Calculated properties

Compound, Symmetry, Case, Theory, Remark, Result, experiment
tetragonal Ba2 O6 Pb1 Zr1, "I4/m, tetragonal", -, vdW-DF-cx, -, effective mass of electrons 0.35 m0, -
rhombohedral Cl6 Mo1 Na1, "R3̄, rhombohedral", -, PET-OMat-S (machine-learned potential), -, elastic stiffness constant C44 6.13 GPa; Poisson's ratio νH in the Hill approximation 0.237; longitudinal acoustic velocity (polycrystalline average) 2.424 km/s; aggregate shear-wave velocity VS 1.423 km/s; Debye characteristic temperature from elastic data 155.6 K, -
W, Pm-3n, +1% uniaxial strain along [110], HSEsol+SOC, -, density of states within about 0.2 eV of the Fermi energy 0.262 states/eV per atom; strain-induced change in total energy 1.744 meV per atom; tension-positive uniaxial stress 3.469 GPa, -
TiZrTaS6, P3m1, -, PET-OMat-S (machine-learned potential), doubtful: it includes the strain energy of another functional's geometry, enthalpy of formation -1.3 eV atom⁻¹, -
orthorhombic Ra3 S4 Sr1, "Cmmm, orthorhombic", -, PET-MAD-S 1.6 (machine-learned potential), -, mean atomic volume 34 A^3/atom, -
L12 FePt₃, "Pm3̄m, cubic", -0.8% isotropic strain within the (001) plane, HSE06 hybrid DFT, not the ground state, calculated band-gap energy 0.0 eV, -
tetragonal Au1 Ti3, "P4/mmm, tetragonal", -1% isotropic strain within the (001) plane, EAM (force field), doubtful: it relaxed to a cell whose proportions differ from the given one's by over 8%; without LO-TO splitting, highest Γ-point phonon frequency 257 cm⁻¹, -
BaPbI, R-3m, +2% uniaxial strain along [11-20], rVV10, -, lowest zone-center optical phonon frequency (negative if imaginary) 38.05 cm⁻¹, -
trigonal Pt3 S8 Zr1, "P3̄m1, trigonal", -, PET-OMat-S (machine-learned potential), doubtful: it includes the strain energy of another functional's geometry, enthalpy of formation -0.7 eV atom⁻¹, -
hexagonal Ni3 Si1, "P6₃/mmc, hexagonal", -, r2SCAN+SOC, -, density of states within about 0.2 eV of the Fermi energy 0.578 states/eV per atom, -
orthorhombic O5 Ta2, "Pmmn, orthorhombic", -, MN15, -, calculated band-gap energy 5.6 eV, "O5 Ta2 (Amm2): band gap = 4.0 eV (powder, diffuse reflectance)"
tetragonal Ag1 Cu2 Mg1, "I4̄m2, tetragonal", -, r2SCAN meta-GGA, -, lattice parameter along the a axis 3.861 angstrom; lattice parameter c 7.762 angstrom; ρ 7.440 g/cm3; mean nearest-neighbour (NN) spacing 2.730 angstrom, -
tetragonal Hf1 N3 Ta1 Ti1, "I4mm, tetragonal", -, DFT (PBEsol), -, enthalpy of formation -1.6 eV atom⁻¹, -
rhombohedral Cd2 Hg2 Te5 Zn1, "R3m, rhombohedral", -, DFT (PBEsol), -, elastic stiffness constant C44 13.36 GPa; Poisson's ratio νH in the Hill approximation 0.342; longitudinal acoustic velocity (polycrystalline average) 3.065 km/s; aggregate shear-wave velocity VS 1.502 km/s; Debye characteristic temperature from elastic data 156.5 K, -
LaFCl2, R3m, -, SevenNet-l3i5+D3(BJ) (machine-learned potential), -, mean atomic volume 23 A^3/atom, -
orthorhombic As1 Ga4 P3, "Amm2, orthorhombic", -, PET-MAD-S 1.6 (machine-learned potential), -, mean atomic volume 21 A^3/atom, -
SrCuGe, P63/mmc, -0.8% biaxial strain in the (11-20) plane, HSE06 hybrid DFT, -, mean atomic volume 24 A^3/atom, -
rhombohedral Hg4 S4 Sn1 Te1, "R3m, rhombohedral", -, revTPSS, doubtful: it includes the strain energy of another functional's geometry, enthalpy of formation -0.1 eV atom⁻¹, -
Ca2Au4ZnGaIn2, C222, -, DFT (PBEsol), -, lowest zone-center optical phonon frequency (negative if imaginary) 30.01 cm⁻¹, -
monoclinic As4 Cd1 Hg1 Sr4, "Cm, monoclinic", +1% isotropic strain within the (001) plane, vdW-DF2, -, strain-induced change in total energy 1.242 meV per atom; mean in-plane normal stress in the tension-positive convention 0.658 GPa, -
Cu2ZnSnSe4, I-42m, -0.8% uniaxial strain along [110], HISS, -, mean atomic volume 23 A^3/atom, unstrained Cu2ZnSnSe4 (I-42m): volume = 22.93 Å³/atom (diffraction)
tetragonal Ge4 Ta3 V4 W1, "I4mm, tetragonal", -, r2SCAN meta-GGA, -, ρ 11.28 g/cm3; mean nearest-neighbour (NN) spacing 2.566 angstrom; lattice parameter along the a axis 5.061 angstrom; lattice parameter c 14.03 angstrom; avg. distance from Ta to its 5 NNs 2.637 angstrom; avg. distance from W to its 5 NNs 2.631 angstrom, -
monoclinic Ca2 Pb1 Se1 Sr1 Te3, "Pm, monoclinic", -, r2SCAN-L, -, orientationally averaged effective hole mass (harmonic average) 0.681 m0; excess enthalpy over a mechanical mixture of P2/m SrCa₂PbTe₄ and P2/m SrCa₂PbSe₄ 19.07 meV per atom, -
Sr2MgZn, P4mm, -, r2SCAN+SOC, -, density of states within about 0.2 eV of the Fermi energy 0.763 states/eV per atom; average Fermi velocity 4.144 10⁵ m/s, -
orthorhombic Hf1 Lu1 Zr2, "Cmmm, orthorhombic", -, r2SCAN meta-GGA, -, enthalpy of formation 0.1 eV atom⁻¹, -
tetragonal Cu1 Zr4, "I4/mmm, tetragonal", in the Zr₄Ag lattice, DFT-LDA, -, density of states within about 0.2 eV of the Fermi energy 1.012 states/eV per atom, -
trigonal K1 Na1 P2 Zn2, "P3̄m1, trigonal", -, PET-OMAD-S+D3(BJ) (machine-learned potential), without LO-TO splitting, highest Γ-point phonon frequency 348 cm⁻¹, -
SrMgIn2, Fm-3m, -, DFT (PBEsol), -, lowest zone-center optical phonon frequency (negative if imaginary) 76.20 cm⁻¹, -
monoclinic Na2 S1 Se5 Tl2, "Cm, monoclinic", -, DFT (PBEsol), doubtful, static εr 27, -
2H-ZnSe, -, +0.5% uniaxial deformation along [112̄0], DFT (PBEsol), -, strain-induced change in total energy 0.102 meV per atom; tension-positive uniaxial stress 0.386 GPa, -
orthorhombic O2 Si1, "C222₁, orthorhombic", +1.5% uniaxial deformation along [001], PBEsol0, -, "calculated direct gap Eg,dir 8.210 eV", "unstrained O2 Si1 (P42/mnm): optical gap = 8.75 eV (single crystal, 290 K, optical absorption threshold)"
rhombohedral Eu4 Se1 Te3, "R3̄m, rhombohedral", -, SevenNet-0 (machine-learned potential), -, elastic stiffness constant C44 25.43 GPa; Poisson's ratio νH in the Hill approximation 0.258; longitudinal acoustic velocity (polycrystalline average) 3.015 km/s; aggregate shear-wave velocity VS 1.722 km/s; Debye characteristic temperature from elastic data 175.6 K, -